Calculated properties

* tetragonal ordered BaZr₀.₅Ti₀.₅O₃ (P4/mmm), -1% uniaxial strain along [110]: DFT (PBEsol) a-axis lattice constant 5.727 Å, lattice constant c 4.111 Å, density 6.277 g/cm^3, mean NN distance 2.168 Å, shortest Ti–neighbor distance in the first coordination shell 1.945 Å, maximum first-shell bond length around titanium 2.055 Å
* monoclinic MoSeTe (Pm): PBE+D2 (remark: doubtful) electron effective mass 0.60 m₀
* cubic perovskite BaRuO₃ (Pm3̄m), at 4 GPa: DFT (PBE) (remark: doubtful) magnetic moment 0.25 μB per atom; vs experiment: BaRuO3 (3C cubic perovskite, Pm-3m) at ambient pressure: saturation moment per atom 0.16 μB
* trigonal ordered Zn₀.₅Cd₀.₅Se₀.₅Te₀.₅ (P3m1), +1% biaxial strain in the (11-20) plane: PET-OMAD-S (machine-learned potential) volume 28.4 Å3/atom